Computed values

Within DFT (r2SCAN), MnGe2 (I4/mcm) is found to have a shear elastic modulus of 66 GPa and a Young modulus of 158 GPa.
Within r²SCAN+rVV10, InSnBSe5 (R3m) (remark: without spin-orbit coupling) is found to have a theoretical VBM–CBM gap of 0.09 eV.
CoPd5Si2 (P-4) was studied in r²SCAN+DMFT at 600 K with a fixed double counting, where its share of the density of states projected onto magnetic ions at the poorer gap edge in dynamical mean-field theory (0 if there is no gap or a wide band sets it) equals 0.00 %.
Within DFT (r2SCAN), a (0001) slab of Ag3Ni2O6 (P63/mcm) is found to have a VBM depth below vacuum of 3.99 eV.
Within DFT (r2SCAN), Sc2Ga3N5 (Pmn21) is found to have a volume per atom of 11.4 Å^3/atom.
Within r²SCANh, CaVO2 (R-3m) is found to have a volume per atom of 11.5 Å^3/atom.
Within hybrid DFT (HSE06), Sr2Fe3PoO6 (P42/mmc) is found to have a theoretical direct band gap of 1.94 eV and a theoretical energy gap including spin-orbit interaction of 1.45 eV.
Within r²SCAN+rVV10, Hg2GeSiAs4 (I-4) is found to have a bulk modulus of 67 GPa.
MgBe2H6 (C2/c) was studied in r²SCANh, where its volume per atom equals 8.7 Å^3/atom.
Within hybrid DFT (HSE06), Ca2Mg3CdNiS7 (Pc) is found to have a theoretical direct band gap of 2.00 eV.
Ti2Si (P63/mmc) was studied in DFT (r2SCAN) (remark: the magnetic order is undecided), where its max. atomic moment equals 0.27 μ_B, its spontaneous magnetization equals 0.00 T, its absolute DOS spin polarization at EF equals 0.00 % and its energy gain of the FM state over the most stable alternative spin configuration equals -2.2 meV per magnetic atom.
CaCu2AuTc4O12 (Immm) was studied in r²SCAN+U, where its crystallographic density Dx equals 7.25 g/cm3 and its formation energy ΔEcp relative to the most competing phases equals 100 meV per atom.
NiPt (I41/amd) was studied in DFT (r2SCAN), where its crystallographic density Dx equals 16.03 g/cm3, its formation energy ΔEcp relative to the most competing phases equals 39 meV per atom, its crystal binding energy relative to isolated atoms equals 5.26 eV per atom and its N(EF) equals 1.05 per eV per atom.
TlBaF5 (P212121) (gap: HSE06, wavelength: 589, thickness: 500) was studied in r²SCAN+rVV10 with independent particles and HSE06's gap, at long wavelengths, where its static refractive index in the independent-particle approximation equals 1.67 and its IPA birefringence Δn(0) in the static limit equals 0.051.
Within hybrid DFT (HSE06), double perovskite NaNdMnWO6 (remark: 4f levels left out) is found to have a theoretical direct band gap of 3.31 eV.
Within DFT (r2SCAN), Co2In2Si3 (P-3m1) is found to have a ΔEf of -0.25 eV per atom.
In the lab, Y2O3 (Ia-3) shows a volume of 14.90 Å³/atom (295 K, diffraction). Within DFT (r2SCAN), Y2O3 (P63/mmc) is found to have a volume per atom of 15.2 Å^3/atom.
Y2TiS5 (P1) (no spin) was studied in r²SCAN+rVV10, where its volume per atom equals 19.7 Å^3/atom.
Within r²SCAN+U+rVV10, BiFe3O6 (Pbcm) is found to have a crystallographic density Dx of 7.00 g/cm3 and a formation energy ΔEcp relative to the most competing phases of 20 meV per atom.
In the lab, CoF3 (hexagonal, R-3c) shows a density of 3.88 g/cm³. CoF3 (C2/c) was studied in r²SCAN+U, where its crystallographic density Dx equals 4.01 g/cm3 and its formation energy ΔEcp relative to the most competing phases equals -130 meV per atom.
Within r²SCAN, with a core hole, W4Sb2Se11 (P1) (element: Sb) is found to have an average Sb 3d5/2 core-electron binding energy (CEBE) in the core-hole approach of 528.79 eV and a largest Sb 3d5/2 core-level shift between any two sites of 0.04 eV.
MnOs2O6 (Pbcn) was studied in r²SCAN+U, where its stabilization energy of the most stable spin configuration found, collinear or not, relative to the trial's own configuration equals 0.0 meV per magnetic atom, its energy gain of noncollinear order at fixed geometry equals 0.0 meV per magnetic atom, its stabilisation energy of non-collinear magnetic order with respect to the lowest-energy collinear order equals 0.0 meV per magnetic atom, its noncoplanar stabilization energy relative to the most stable coplanar or collinear spin configuration equals 0.0 meV per magnetic atom, its stabilization energy of the lowest collinear or noncollinear state relative to the ferromagnet equals 104 meV per magnetic atom and its magnetisation with non-collinear order allowed equals 0.00 T.
Ti8C3N2 (C2/m) was studied in DFT (r2SCAN), where its crystallographic density Dx equals 4.74 g/cm3, its formation energy ΔEcp relative to the most competing phases equals 17 meV per atom, its crystal binding energy relative to isolated atoms equals 6.55 eV per atom and its N(EF) equals 0.44 per eV per atom.
Ga2MoSe6 (P21/c) was studied in r²SCAN+rVV10, where its net magnetization equals 0.00 Bohr magnetons per atom.
Ba2Ge (P-62m) (start: HSE06) was studied in G₀W₀@HSE06 with spin-orbit coupling, where its energy margin of the class assignment at the G0W0 level equals 0.62 eV and its E_inv (G0W0, negative for inverted bands) equals -0.62 eV.
ZrRh4Ir (P4/mmm) was studied in DFT (r2SCAN), where its crystallographic density Dx equals 13.00 g/cm3, its formation energy ΔEcp relative to the most competing phases equals 26 meV per atom, its crystal binding energy relative to isolated atoms equals 6.25 eV per atom and its N(EF) equals 0.74 per eV per atom.
La3MoAs5 (P63/m) was studied in r²SCAN+rVV10, where its volume per atom equals 23.1 Å^3/atom.
Sn2O (P-1) was studied in r²SCAN+rVV10, where its crystallographic density Dx equals 5.78 g/cm3, its formation energy ΔEcp relative to the most competing phases equals 133 meV per atom, its crystal binding energy relative to isolated atoms equals 4.10 eV per atom and its N(EF) equals 0.01 per eV per atom.
Within r²SCAN+rVV10, Sb2SiS5 (P21/c) is found to have a ΔEf of -0.44 eV per atom.
Within r²SCAN+U, V2SiO4 (Pnma) (remark: the magnetic order is undecided) is found to have a max. atomic moment of 2.27 μ_B, a spontaneous magnetization of 0.00 T and an energy gain of the FM state over the most stable alternative spin configuration of -67 meV per magnetic atom.
Within DFT (r2SCAN), Sr2ZnGeS5 (P21/c) is found to have a volume per atom of 25.0 Å^3/atom.
Ba3Sr6La6Al6Re4O35 (Immm) was studied in hybrid DFT (HSE06), where its theoretical VBM–CBM gap equals 2.80 eV.